Calculated properties

We ran CHGNet 0.3.0 (machine-learned potential) on Ti₂PtCuAl₂ (P6̄m2) (-2.4% axial strain in the [11̄00] direction) and found that its mean atomic volume is 15 Å^3/atom.
We ran r2SCAN+D3(BJ) on CuO₂F (C222₁) and found that its mean atomic volume is 10 Å^3/atom.
When CuAl2-type iron digermanide (+1.5% axial strain in the [001] direction) is calculated with r2SCAN meta-GGA, the mean atomic volume is 14 Å^3/atom.
When Ga₄NP₃ (P3m1) (under an applied pressure of 12 GPa) is calculated with GFN1-xTB (tight binding), the mean atomic volume is 18 Å^3/atom.
In experiments on unstrained IrO2 (P42/mnm), the volume is 10.68 Å³/atom (diffraction). We ran PET-OMat-S (machine-learned potential) on IrO2 (Pa-3) (+1.5% biaxial strain in the (001) plane) and found that its mean atomic volume is 10 Å^3/atom.
When ScRhCoSi₂ (F222) is calculated with r2SCAN meta-GGA, the mean atomic volume is 14 Å^3/atom.
When In₄PbGe₃Te₄ (Pm) ((001) in-plane biaxial strain of +1.5%) is calculated with BEEF-vdW, the mean atomic volume is 37 Å^3/atom.
We ran r2SCAN meta-GGA on HfTi₂PdNi₃P₄ (Pm) and found that its mean atomic volume is 14 Å^3/atom.
We ran PET-OMat-S (machine-learned potential) on Cs₂SiS₃ (C2/m) (+1% axial strain in the [100] direction) and found that its mean atomic volume is 35 Å^3/atom.
We ran r2SCAN+rVV10 on SrHfSn₂O₆ (F4̄3m) and found that its mean atomic volume is 14 Å^3/atom.
We ran rSCAN on LiNbRhAl (F4̄3m) and found that its mean atomic volume is 14 Å^3/atom.
We ran r2SCAN meta-GGA on SrCaTiO₄ (Cmcm) and found that its mean atomic volume is 13 Å^3/atom.
We ran MS0 on TlFeH₆ (R3̄) (remark: not the ground state) and found that its mean atomic volume is 10 Å^3/atom.
When Sc₂GeTe₄ (C2/m) is calculated with MACE-MPA-0 (machine-learned potential), the mean atomic volume is 30 Å^3/atom.
When U₂NiZnSn₂ (P6̄m2) ((0001) in-plane biaxial strain of +1%) is calculated with DFT (PBEsol), the mean atomic volume is 19 Å^3/atom.
We ran r2SCAN meta-GGA on HfPdNiGa (F-43m) and found that its mean atomic volume is 15 Å^3/atom.
We ran DFT (PBEsol) on AuAg₂In₄ (C2/m) and found that its mean atomic volume is 22 Å^3/atom.
We ran r2SCAN meta-GGA on Sr₃SnSe (Pm3̄m) and found that its mean atomic volume is 39 Å^3/atom.
When In₂Ga₄Te₅Se (Cm) ((010) in-plane biaxial strain of +3%) is calculated with HSE06+D3, the mean atomic volume is 33 Å^3/atom.
We ran DFT (PBEsol) on Pb₃Hg₅S₈ (P3m1) and found that its mean atomic volume is 28 Å^3/atom.
We ran DFT (PBE) on BaSrCoPb₃ (Fddd) and found that its mean atomic volume is 34 Å^3/atom.
In the lab, C4H10Br2CuN10 (P-1) at ambient pressure shows a volume of 11.06 Å³/atom (295 K, diffraction). When C₄H₁₀Br₂CuN₁₀ (P1̄) (under an applied pressure of 2 GPa) is calculated with r2SCAN+rVV10, the mean atomic volume is 10 Å^3/atom.
We ran DFT (PBEsol) on copper germanium sulphide (Cm) (Imm2 ordering) and found that its mean atomic volume is 18 Å^3/atom.
When ScInTe₂ (R3̄m) is calculated with HISS, the mean atomic volume is 31 Å^3/atom.
When MnNiZn₆ (I4/mmm) (under an applied pressure of 6 GPa) is calculated with r2SCAN meta-GGA, the mean atomic volume is 13 Å^3/atom.
We ran DFT (PBEsol) on B₇P₄Sb₃ (R3m) and found that its mean atomic volume is 14 Å^3/atom.
When Ga₆AlAs₆Sb (R3m) is calculated with GFN1-xTB (tight binding), the mean atomic volume is 24 Å^3/atom.
When Cu₃Al (P6₃/mmc) ((101̄0) in-plane biaxial strain of -2.25%) is calculated with EAM (force field), the mean atomic volume is 11 Å^3/atom.
When Mn5Al6 (Immm) is calculated with DFT (PBEsol), the mean atomic volume is 13 Å^3/atom.
We ran r2SCAN meta-GGA on ordered CdSe₀.₈Te₀.₂ (R3m) ((112̄0) in-plane biaxial strain of +0.5%) and found that its mean atomic volume is 30 Å^3/atom.
We ran rev-vdW-DF2 on Cr₃MnSe₈ (R3̄m) and found that its mean atomic volume is 21 Å^3/atom.
We ran r2SCAN meta-GGA on Cd₂Ga₂O₅ (R3m) and found that its mean atomic volume is 13 Å^3/atom.